Calculated properties

formula & space group & case & theory & remark & result & observed \\
\hline
MgCu2SiS4 & Pmn21 & - & r²SCAN & - & volume 19 Å³/atom & volume 18.83 Å³/atom (293 K, diffraction) \\
monoclinic sodium ruthenium oxide (NaRuO$_3$) & P2$_1$/m & - & HSE06 & doubtful & calculated band gap 0.9 eV & - \\
tetragonal intermetallic ZnHgAl & P4/nmm & - & r²SCAN & - & lattice constant a 4.088 Å; lattice constant c 6.691 Å; density 8.702 g/cm³; mean distance to the nearest neighbour 2.644 Å; mean distance from Hg to its 13 nearest neighbours 3.151 Å & - \\
tetragonal magnesium silver aluminum sulfide (Mg$_2$AgAlS$_4$) & I$\bar{4}$2m & - & GW (G0W0 from r2SCAN) & - & calculated band gap 4.0 eV & - \\
cubic intermetallic Ni$_3$Al & Fm$\bar{3}$m & - & optPBE-vdW & - & lowest optical phonon at the zone centre (negative if imaginary) 175.8 cm⁻¹ & - \\
orthorhombic ordered CaSe$_{0.25}$Te$_{0.75}$ & Cmmm & ε_[010] = +3%, uniaxial & PBEsol & without LO-TO splitting & highest zone-center phonon 236 cm-1 & - \\
vacancy-ordered double perovskite Cs2ZrBr6 & Fm-3m & - & PET-OMat-S (machine-learned potential) & without LO-TO splitting & highest zone-center phonon 213 cm-1 & - \\
trigonal lead germanide (Pb$_7$Ge$_9$) & P3m1 & - & PET-OMAD-S (machine-learned potential) & - & bulk modulus 41 GPa & - \\
orthorhombic strontium copper oxide (Sr$_2$CuO$_3$) & Immm & -1% (010) biaxial strain & PBEsol & - & density of states within about 0.2 eV of the Fermi level 0.113 states/eV per atom; energy relative to the unstrained cell 1.904 meV/atom; mean in-plane stress, positive in tension -2.196 GPa & - \\
wurtzite CdSe & P6$_3$mc & - & PBEsol & - & volume 28 Å³/atom & volume 28.05 Å³/atom (diffraction) \\
Ge4RuP4 & P1 & +1.5% biaxial strain in the (001) plane & r²SCAN & - & volume 19 Å³/atom & - \\
rhombohedral tantalum selenide (TaSe$_2$) & R$\bar{3}$m & - & rVV10 & - & density of states within about 0.4 eV of the Fermi level 0.515 states/eV per atom & - \\